Computed values

Crystal & Symmetry & System & Method & Remark & Result & experiment \\
\hline
NaCl & Immm & Te_Cl, +0.75% (110) epitaxial strain, dopant fraction 1/16 & PBE0@PBE & - & calculated widest gap near the Fermi level 3.045 eV; calculated gap between filled and empty levels 2.035 eV; net spin moment of the cell 1 μB; largest spin moment on one atom 0.342 μB & undoped NaCl (Fm-3m): band gap 8.97 eV \\
GeCu2O4 & Fddd & - & BEEF-vdW & doubtful & calculated widest gap near the Fermi level 0.601 eV & - \\
hexagonal Pm2O3 & - & V_O^{×} (4-fold site), supercell of 30 atoms & DFT-HSE06 & 4f levels left out & calculated widest gap near the Fermi level 3.459 eV; calculated gap between filled and empty levels 1.528 eV & - \\
alpha-KB3H8 & - & C_B (4-fold site), substituted fraction x = 1/12 & ωB97X & - & calculated widest gap near the Fermi level 8.029 eV; calculated gap between filled and empty levels 8.029 eV; net spin moment of the cell 1 μB; largest spin moment on one atom 0.265 μB & - \\
monoclinic LaTaO4 & P2_1/c & Y_La, Y doping level: 25% & GW (G0W0 from r2SCAN) & - & calculated widest gap near the Fermi level 5.210 eV; calculated gap between filled and empty levels 5.210 eV & - \\
Ca2MgO3 & P-3m1 & - & DD-r2SCANH & - & calculated widest gap near the Fermi level 7.223 eV; calculated gap between filled and empty levels 7.223 eV & - \\
Sr2ZnPBi & P-1 & - & r2SCAN+D3(BJ)-ATM & - & calculated widest gap near the Fermi level 0.597 eV; calculated gap between filled and empty levels 0.597 eV & - \\
Zr2TiGeO8 & C222 & - & DD-r2SCANH & - & calculated widest gap near the Fermi level 5.284 eV; calculated gap between filled and empty levels 5.284 eV & - \\
FrAgGeF6 & P312 & - & DFT-HSE06 & - & calculated widest gap near the Fermi level 4.911 eV; calculated gap between filled and empty levels 4.911 eV & - \\
barite (BaSO4) & - & - & DFT-HSE06 & - & calculated widest gap near the Fermi level 8.117 eV; calculated gap between filled and empty levels 8.117 eV & - \\
MnHfAs2O8 & I-4m2 & V_O^{×} (2-fold site), supercell of 36 atoms & DFT-HSE06 & not the ground state & calculated widest gap near the Fermi level 3.590 eV; calculated gap between filled and empty levels 3.590 eV; net spin moment of the cell 15 μB; largest spin moment on one atom 4.472 μB & - \\
half-Heusler NaCdAs & - & - & DFT-HSE06 & - & calculated widest gap near the Fermi level 0.303 eV; calculated gap between filled and empty levels 0.303 eV & - \\
CuBC4N4 & P-43m & Ta_Cu, substituted fraction x = 1/4 & DFT-HSE06 & - & calculated widest gap near the Fermi level 2.237 eV; calculated gap between filled and empty levels 1.393 eV & - \\
GaVO4 & Cmcm & Ti_V, substituted fraction x = 1/6 & HSE12s & - & calculated widest gap near the Fermi level 3.891 eV; calculated gap between filled and empty levels 0.342 eV; net spin moment of the cell 1 μB; largest spin moment on one atom 0.434 μB & - \\
γ-Y2Si2O7 & P2_1/c & Sc_Y, substituted fraction x = 1/8 & DD-r2SCANH & - & calculated widest gap near the Fermi level 8.508 eV; calculated gap between filled and empty levels 8.508 eV & - \\
LiHSe & Cc & - & DFT (LDA) & - & calculated widest gap near the Fermi level 2.500 eV; calculated gap between filled and empty levels 2.500 eV & - \\
CsCaAt3 & P63/mmc & Ba substituting for Cs, 1 in 6 & r2SCAN+rVV10 & doubtful: the moment doesn't fit the electron count, so bands are partly filled on this k-mesh & calculated widest gap near the Fermi level 2.912 eV; calculated gap between filled and empty levels 0.000 eV & - \\
EuI2 & P2_1/c & - & DFT-r2SCAN & - & calculated widest gap near the Fermi level 1.508 eV; calculated gap between filled and empty levels 1.508 eV & - \\
skippenite (Bi2Se2Te) & R-3m & - & HSE06+D3(BJ) & - & calculated widest gap near the Fermi level 1.144 eV; calculated gap between filled and empty levels 1.144 eV & Bi2Se2Te (alloy, R-3m): band gap 0.25 eV (ARPES at 10-80 K) \\
In6Se5S & P3m1 & Zn_In (site 2 of 6), substituted fraction x = 1/18 & HSE06+D3(BJ) & - & calculated widest gap near the Fermi level 0.726 eV; calculated gap between filled and empty levels 0.000 eV; largest spin moment on one atom 0.111 μB & - \\
InAl2P3 & P3m1 & V_Al^{×} (site 2 of 4), supercell of 48 atoms & DSH & doubtful: the moment doesn't fit the electron count, so bands are partly filled on this k-mesh & calculated widest gap near the Fermi level 0.545 eV; calculated gap between filled and empty levels 0.000 eV; net spin moment of the cell 2 μB; largest spin moment on one atom 0.244 μB & - \\
Cu2ZnSiS4 & Pmn2_1 & Ta_Zn, substituted fraction x = 1/4 & CAM-B3LYP & doubtful & calculated widest gap near the Fermi level 3.552 eV & undoped Cu2ZnSiS4 (orthorhombic, wurtzite-derived, Pmn21): band gap 3.04 eV \\
AcIrH6 & R-3m & Zr_Ac, substituted fraction x = 1/4 & DFT-HSE06 & - & calculated widest gap near the Fermi level 1.848 eV; calculated gap between filled and empty levels 0.000 eV; net spin moment of the cell 1 μB; largest spin moment on one atom 0.631 μB & - \\
Sn2Pt2SSe7 & P1 & neutral Pt vacancy (next to 6 Se), 36-atom cell & GW (G0W0 from r2SCAN) & - & calculated widest gap near the Fermi level 1.028 eV; calculated gap between filled and empty levels 1.028 eV & - \\